Computed values

At the GGA-PBEsol level, tetragonal magnesium hydride shows a cell volume per atom of 10.0 Å³ per atom. When MgH2 (P42/mnm) is measured, the volume is 10.27 Å³/atom (diffraction).
At the r2SCAN0 level, Li3NiCoMnO6 (C2) shows a calculated minimum direct band gap of 4.79 eV.
At the LAK level, iron(II) aluminate (Fd-3m) shows a lattice parameter a of 8.179 Å. Measurements on it find a = 8.15 Å (hercynite, spinel, 298 K, X-ray diffraction).
According to DD-r2SCANH with spin-orbit coupling, marcasite-type osmium diphosphide (Pnnm) (on the r2SCAN structure) has a calculated VBM–CBM gap of 1.16 eV. As measured, it has a band gap of 1.2 eV (powder, 300 K, optical reflectance).